First-principles data

Calculations on tetragonal MoWO5 (I4mm, #107) with revPBE yield a computed Eg of 0.0 eV.
Calculations on trigonal In2GaN3 (P-3m1, #164) ((10-10) plane strained biaxially by +2.25%) with PBEsol+SOC yield a computed Eg of 0.4 eV.
With HSE06, we obtain for Li6HgO4 (P42/nmc) a computed Eg of 3.3 eV.
Experiment gives CdS (P63mc) a band gap of 2.5 eV (wurtzite). Calculations on wurtzite CdS with PBE+D3(BJ) yield a computed Eg of 1.2 eV.
Calculations on orthorhombic Ta2NbSi6 (C222, #21) (under uniaxial strain of -1.2% in the [010] direction) with PBEsol yield a computed Eg of 0.0 eV.
With PBE0, we obtain for orthorhombic Sc2PbS4 (Pnma, #62) a computed Eg of 3.2 eV.
With WC, we obtain for ilmenite TiFeO3 (R-3, #148) a computed Eg of 0.0 eV.
When Si (diamond structure, Fd-3m) at ambient pressure is measured, the band gap is 1.12 eV. Calculations on Si (I-43m) (at 1.5 GPa) with PBEsol yield a computed Eg of 1.3 eV.
Calculations on K6NI3 (Fm-3m) (on the lattice of Tl6NI3) with HSE06 yield a computed Eg of 0.7 eV.
Calculations on monoclinic ordered Hf0.25Ti0.75O2 (C2/m, #12) (under uniaxial strain of +0.8% in the [001] direction) with HSE06+D3(BJ)-ATM yield a computed Eg of 3.4 eV.
Calculations on tetragonal NbAsO5 (P4/nmm, #129) (with the lattice vectors of NbPO5) with HSE06@PBE yield a computed Eg of 5.5 eV.
As measured, SnSSe (alloy, P-3m1) has a band gap of 1.59 eV (nanostructure, diffuse reflectance). With HSE06@PBE, we obtain for Janus SnSSe (P3m1, #156) ((0001) plane strained biaxially by +1.2%) a computed Eg of 1.3 eV.
With HSE06@PBE, we obtain for monoclinic ordered AlSb0.25P0.25As0.5 (Pm, #6) (biaxially strained by -3% in the (001) plane, cell otherwise fixed) a computed Eg of 0.9 eV.
Experimentally, Fe3Al (Fm-3m) has a band gap of 0 eV (metallic, no gap). Calculations on L12 Fe3Al (ferromagnetic configuration) with PBEsol yield a computed Eg of 0.0 eV.
Calculations on TaMoSe2Te2 (P3m1) with WC yield a computed Eg of 0.0 eV.
Experimentally, Ta2O5 (phase not stated) has a band gap of 4.2 eV (300 K). Calculations on tetragonal Ta2O5 (I4/mmm, #139) with HSE06@PBE yield a computed Eg of 3.5 eV.